With LAK, we obtain for Ti2Ni7 in C2/m, No. 12 a calculated band gap of 0.00 eV.
With r2SCAN+D3(BJ), we obtain for C14H14Cl2HgN2O in P-1, No. 2 a calculated band gap of 2.16 eV.
With r2SCAN+D3(BJ), we obtain for ZrS2I2 in P-1, No. 2 (+1% biaxial strain in the (001) plane) a calculated band gap of 1.47 eV.
Calculations on NbSe2 in P63mc (+1% uniaxial strain along [11-20]) with HSE06+D3(BJ) yield a calculated band gap of 0.00 eV. Experimentally, unstrained NbSe2 (P63/mmc) has a band gap of 0 eV (a metal, no gap).
Calculations on MgCo2AsP in Cm, No. 8 with DFT-HSE06 yield a calculated band gap of 0.00 eV.
Calculations on Pb5SO8 in P21/c with HSEsol+SOC yield a calculated band gap of 3.11 eV.
Calculations on AgNCO in Pm, No. 6 (Pm order with 0% unlike pairs) with DFT-r2SCAN yield a calculated band gap of 0.00 eV.
With DFT-HSE06, we obtain for CoPtBr6 in C2/m, No. 12 (spins alternating (110) planes) a calculated band gap of 2.23 eV.
Calculations on phosphorus in P42/mnm, No. 136 with HSE06+D3(BJ) yield a calculated band gap of 0.00 eV. Measurements on P (black phosphorus, Cmce) find a band gap of 0.3 eV (direct).
With DFT-HSE06, we obtain for Ir7Ni5 in Pmm2, No. 25 (on the lattice of Co7Ni5) a calculated band gap of 0.00 eV.
Calculations on α-tetrafluoromethane (+1.5% biaxial strain in the (001) plane, other dimensions held) with HSE06+D3 yield a calculated band gap of 11.74 eV.
Calculations on CoFe in Pmma with DFT-PBEsol (remark: not the ground state) yield a calculated band gap of 0.00 eV. When CoFe (phase not stated) is measured, the band gap is 0 eV (metallic, no gap).
With DD-r2SCANH, we obtain for LiP3O8 in C2/m, No. 12 a calculated band gap of 9.19 eV.
Calculations on Sc2Ni6B in Fm-3m (+2.4% uniaxial strain along [110], other dimensions held) with DFT-HSE06 yield a calculated band gap of 0.00 eV.
With DFT-r2SCAN, we obtain for HfZr3O8 in I-42m, No. 121 (+1.5% biaxial strain in the (100) plane, other dimensions held) a calculated band gap of 4.64 eV.
With HSEsol, we obtain for ZnSb2 in P-3m1, No. 164 (on the lattice of CdSb2) a calculated band gap of 0.00 eV.
With DFT-HSE06, we obtain for NpRh2Ge2 in I4/mmm, No. 139 (+1.5% biaxial strain in the (110) plane, other dimensions held) a calculated band gap of 0.00 eV.
With DFT-HSE06, we obtain for Ag2CrO2 in P-3m1, No. 164 (spins 120° spiral) a calculated band gap of 0.00 eV.
With r2SCAN+SOC, we obtain for orthorhombic perovskite strontium molybdate(IV) in Imma, No. 74 (+4.5% shear strain between [100] and [001]) a calculated band gap of 0.00 eV.
Calculations on a 2D sheet of chromium(III) oxychloride (-0.5% uniaxial strain in its plane, at right angles to a shortest lattice vector) with DFT-PBEsol yield a calculated band gap of 0.63 eV.
With DFT-PBEsol, we obtain for CuIrCoSn in F-43m, No. 216 a calculated band gap of 0.00 eV.
Calculations on scheelite-type scandium vanadate with DSH yield a calculated band gap of 4.96 eV. When ScVO4 (I41/amd) is measured, the optical gap is 3.49 eV (77 K, lowest band of the luminescence excitation spectrum).
Calculations on Pb2Sn2SeS3 in Cmmm, No. 65 (+0.5% uniaxial strain along [001]) with r2SCAN+rVV10+SOC yield a calculated band gap of 0.00 eV.
Calculations on Mg2Hg3ZnS6 in P3m1, No. 156 (at 0.5 GPa) with DFT-HSE06 yield a calculated band gap of 1.50 eV.
Calculations on BaZn2Si in R3m, No. 160 with vdW-DF2 yield a calculated band gap of 0.00 eV.
Calculations on Ti4CoCu8Al3 in P4/mmm (+1.6% biaxial strain in the (001) plane) with HISS yield a calculated band gap of 0.00 eV.
Calculations on α-Sr2VO4 (+0.75% biaxial strain in the (001) plane) with DFT-HSE06 yield a calculated band gap of 0.00 eV. Experimentally, Sr2VO4 (I4/mmm) has a band gap of 0.2 eV (film, optical conductivity).
With SCAN, we obtain for FeCoNi2B4 in Pm, No. 6 (+3% uniaxial strain along [100]) a calculated band gap of 0.00 eV.
Calculations on La4IrO7 in C2/m, No. 12 (-1.5% uniaxial strain along [010]) with DFT-r2SCAN yield a calculated band gap of 0.00 eV.
With DFT-r2SCAN, we obtain for MgK2SiTeSe3 in Cm, No. 8 (on the lattice of MgTl2SiTeSe3) a calculated band gap of 2.77 eV.
With DFT-r2SCAN, we obtain for Fe7Re6 in R-3m, No. 166 a calculated band gap of 0.00 eV.
With DFT-HSE06, we obtain for Mo3Ag in Pm-3n, No. 223 (on the lattice of Mo3Ir) a calculated band gap of 0.00 eV.